Task: estimate the PBE+U result for Bi1 Cr2 Na3 O6 [C2/m].
Answer: net moment 0.5 μB/atom

Q: What does r2SCAN give for Al1 B1 Ga2 N4 [Cm]?
A: The mean electron mass is 0.32 m_e.

Task: estimate the rSCAN result for Au2 Li1 [P-3m1] (ε_biax = +2.4% in the (0001) plane).
Answer: computed band gap 0.0 eV

Q: What does PBE0 give for Ge1 Si2 [P-3m1] (ε_biax = +1.2% in the (0001) plane)?
A: The computed smallest direct gap is 2.337 eV.

Task: estimate the PBEsol result for Ge4 Ir3 La2 Mn3 [P2/m] (ε_biax = -1.5% in the (001) plane) (remark: doubtful).
Answer: energy relative to the unstrained cell 6.720 meV/atom

Q: What does LDA give for cubic perovskite CsSnCl3?
A: The computed band gap is 0.2 eV.
In the lab, CsSnCl3 (Pm-3m) shows a band gap of 2.83 eV (cubic perovskite, powder, 300 K, UV-visible diffuse reflectance).

Task: estimate the SevenNet-0 (machine-learned potential) result for HfZr2Ti2N5 [C2/m] (+1% biaxial strain in the (001) plane).
Answer: volume 11 Å³/atom

Q: What does PBE give for Pd1 Pt1 Ru2 Si2 [P-6m2]?
A: The volume is 14 Å³/atom.

Task: estimate the PET-OMat-S (machine-learned potential) result for Ru1 Si1 Ti1 [Pnma] (+3% [001]/[010] shear strain).
Answer: energy relative to the unstrained cell 3.565 meV/atom and shear stress 2.624 GPa

Task: estimate the SevenNet-0 (machine-learned potential) result for Pb2NCl [R-3m] (at 2 GPa).
Answer: volume 22 Å³/atom

Q: What does GFN1-xTB (tight binding) give for ordered Sn0.5Ge0.25Si0.25 [P-4m2] (ε_biax = +1% in the (001) plane)?
A: The energy relative to the unstrained cell is 1.215 meV/atom and the mean in-plane stress, positive in tension is 0.722 GPa.

Task: estimate the PET-OMat-S (machine-learned potential) result for Al2 Ti1 W1 [P4/mmm].
Answer: lowest optical phonon at the zone centre (negative if imaginary) 100.2 cm⁻¹

Q: What does PBE give for Br3 Cs2 Rb1 [I4/mmm]?
A: The elastic constant C33 is 24.20 GPa and the elastic constant C44 is 3.48 GPa.

Q: What does PBE give for wurtzite ZnSe [P63mc]?
A: The volume is 24 Å³/atom.
Experiment gives ZnSe (P63mc) a volume of 22.39 Å³/atom (diffraction).

Q: What does SevenNet-0 (machine-learned potential) give for O4 Ta1 Ti1 [Cmmm] (ε_biax = +1% in the (100) plane, all other strains zero)?
A: The energy relative to the unstrained cell is 3.250 meV/atom and the mean in-plane stress, positive in tension is 4.407 GPa.

Q: What does PBE give for ZrSiC2 [P63mc]?
A: The computed band gap is 0.7 eV.